When CrB-type NiB (shear strain of +3% between the [010] and [100] directions) is calculated with LDA (VWN), the DOS near EF (about ±0.2 eV) is 0.290 states/eV per atom and the average Fermi velocity is 4.448 10⁵ m/s.

When SnZnCl₆ (No. 148) is calculated with DFT-PBEsol, the theoretical lowest direct band-gap energy E_dir is 1.839 eV.

When Y6InBiC2 (Fm-3m) is calculated with BEEF-vdW, the V/N is 23.8 Å^3/atom.

We ran BLYP on NiF₃ (No. 167) (with the lattice vectors of PdF₃) and found that its DOS near EF (about ±0.2 eV) is 0.740 states/eV per atom and its highest spin magnetic moment among all atomic sites is 0.926 Bohr magnetons.

When CuLi₂SbS₄ (No. 82) is calculated with DFT-PBEsol, the directionally averaged hole effective mass (harmonic mean) is 0.655 m_e, the G_Hill is 17.00 GPa, the E_Hill is 44.86 GPa, the highest Γ-point phonon frequency of the simulation cell is 386.8 1/cm, the energy of mixing ΔE_mix (reference states: Cu₃SbS₄ and Li₃SbS₄, both in space group I-42m) is 1.141 meV/atom and the Hill-averaged Poisson ratio is 0.320.

When AlIn₂P₂As (No. 8) is calculated with DFT-r2SCAN, the low-frequency dielectric constant is 12.0.

We ran PET-OMAD-S (machine-learned potential) on Zn₄Mg₂S₃Te₃ (No. 156) (remark: without LO-TO splitting) and found that its maximum zone-center phonon frequency (no LO-TO splitting) is 369 1/cm.

We ran DFT-r2SCAN on VPt3 (Pm-3m) and found that its V/N is 14.8 Å^3/atom. Measurements on it find a volume of 14.49 Å³/atom (diffraction).